formula; space group; system; functional; remark; theoretical lowest direct band-gap energy E_dir [eV]; lab value
tetragonal rutile SnO2; -; pressurized to 12 GPa; HSE06@PBE; -; 3.352; SnO2 (P42/mnm): band gap 3.6 eV (n-type)
rock-salt PbSe; Fm-3m; -3% uniaxial strain along [001], other dimensions held; GGA-PBEsol; doubtful: the gap is so narrow that the bands may be crossed or inverted; 0.034; unstrained PbSe (rocksalt, Fm-3m): smallest direct gap 0.29 eV (300 K, direct)
wurtzite BP; P63mc; +0.8% biaxial strain in the (11-20) plane; GW (G0W0@PBE); -; 3.521; BP (F-43m): smallest direct gap 4.25 eV (film, photo- and electroreflectance)
AlAs; -; pressurized to 1 GPa; GLLB-SC; -; 3.386; AlAs (F-43m) at ambient pressure: smallest direct gap 3.02 eV (298 K, at zone centre)
α-NaFeO2-type KBiS2; -; -; GGA-PBE; -; 1.742; KBiS2 (alloy, Fm-3m): band gap 1.23 eV (diffuse reflectance)
AlN; -; -0.5% (0001) biaxial strain; GW (G0W0@PBE); -; 5.880; unstrained AlN (wurtzite, P63mc): band gap 6.2 eV (298 K)
rock-salt CaO; Fm-3m; -1.6% uniaxial strain along [111]; rev-vdW-DF2; -; 4.031; unstrained CaO (NaCl structure, Fm-3m): smallest direct gap 6.88 eV (2 K, at X)
double perovskite Ba2ZnWO6; -; -; optB88-vdW; -; 3.191; -
BAl2As3; P3m1; -; HSE06@PBE; -; 1.151; -
rocksalt RbBr; -; -; GW (G0W0@PBE); -; 7.004; band gap 7.2 eV
HgH2; P4_2/mnm; -; HSE03; -; 3.545; -
HP3-SiS2; -; -1.5% (001) biaxial strain; GW (G0W0@PBE); -; 4.253; -
KO3Br; R3m; at 1.5 GPa; GGA-PBEsol; -; 3.247; -
InI; Cmcm; -; HSE06@PBE; -; 1.831; -
PbSb2O6; P-31m; -; PBE0@PBE; -; 4.242; -
rock-salt MgSe; Fm-3m; -; GGA-PBE; -; 2.397; MgSe (zinc blende, F-43m): band gap 4.05 eV (300 K)
hexagonal CdSe; -; pressurized to 3 GPa; LDA; -; 0.530; CdSe (P63mc) at ambient pressure: band gap 1.74 eV (300 K)
CaCuN; P6_3/mmc; -; HSE06; -; 0.654; -
BeTe; F-43m; +2% [111] uniaxial strain; GW (G0W0@PBE); -; 4.344; unstrained BeTe (F-43m): smallest direct gap 4.1 eV (298 K)
cristobalite-type BPO4; I-4; -; PBE0@PBE; -; 10.43; -
YScGaN3; P3m1; on the lattice of YScInN3; B3LYP; -; 3.428; -
ZnO; -; -0.5% (0001) biaxial strain; HSE06@PBE; -; 2.577; unstrained ZnO (wurtzite, P63mc): band gap 3.37 eV
rocksalt BaS; -; +2.4% (001) biaxial strain; GGA-PBEsol; -; 2.117; unstrained BaS (NaCl structure, Fm-3m): smallest direct gap 3.94 eV (2 K, at X)
rorisite (CaFCl); P4/nmm; -; GGA-PBEsol; -; 5.515; -